orthorhombic cesium metaphosphate in Pnma, no. 62; DFT-r2SCAN; volume 19.8 Å3/atom
tetragonal TlYb2F6 in I-42m, no. 121; DFT-r2SCAN; volume 19.0 Å3/atom
La2Co2Ni2P3 in I-4m2; DFT-r2SCAN; volume 16.2 Å3/atom
5H-CaAlSi in P-6m2; DFT-r2SCAN; volume 22.2 Å3/atom
hexagonal chromium diboride in P-6m2, no. 187; DFT-PBE; volume 8.0 Å3/atom; vs experiment: CrB2 (P6/mmm): volume = 7.82 Å³/atom (diffraction)
hexagonal ScFeGe in P-62m, no. 189; DFT-r2SCAN; volume 16.4 Å3/atom
hexagonal EuCuBi in P6_3/mmc, no. 194; DFT-r2SCAN; volume 26.2 Å3/atom
Mg2NiIrO6 in R3; r2SCAN+U; volume 10.3 Å3/atom
triclinic Cr3O5 in P-1, no. 2; r2SCAN+U; volume 10.0 Å3/atom
tetragonal BaNi2As2 in I4/mmm; DFT-PBEsol; volume 19.3 Å3/atom
trigonal Sn2(BO3)I in P321, no. 150; r2SCAN+rVV10; volume 20.8 Å3/atom
Pd13Ga5 in C2/m; DFT-PBE; volume 15.1 Å3/atom
FeGa2 in I4/mmm; DFT-r2SCAN; volume 15.6 Å3/atom
NaLiTiO3 in C2/c; DFT-HSE06; volume 9.6 Å3/atom
monoclinic Na2FeO3 in Cc, no. 9; r2SCAN+U; volume 11.5 Å3/atom
orthorhombic HfSiS in Pnma, no. 62; DFT-r2SCAN; volume 17.2 Å3/atom; vs experiment: HfSiS (P4/nmm): volume = 16.52 Å³/atom (diffraction)